MACE-MPA-0+D3(BJ) (machine-learned potential) predicts that KLaSn2O6 (P4/mmm) has an atomic volume of 13.6 Å³ per atom.
PET-OMat-S+D3(BJ) (machine-learned potential) gives ordered In0.75Ga0.25N (#38) (P = 6 GPa) an atomic volume of 14.1 Å³ per atom.
DFT-r2SCAN gives ferroelectric orthorhombic zirconium dioxide an atomic volume of 11.4 Å³ per atom. Measurements on it find a volume of 11.28 Å³/atom (diffraction).
DFT-PBE gives TaWCo6 (P-6m2) (+2% biaxial strain in the (10-10) plane) an atomic volume of 12.1 Å³ per atom.
DFT-PBEsol gives AuNaTe4 (#13) an atomic volume of 30.7 Å³ per atom.
DFT-r2SCAN gives ZrSiC2 (P3m1) an atomic volume of 13.4 Å³ per atom.
DFT-PBE predicts that SrPbF4 (R-3m) (-2% biaxial strain in the (0001) plane) has an atomic volume of 17.1 Å³ per atom.
PET-OMAD-S (machine-learned potential) predicts that ordered Sn0.2Si0.3Ge0.5 (#44) has an atomic volume of 23.8 Å³ per atom.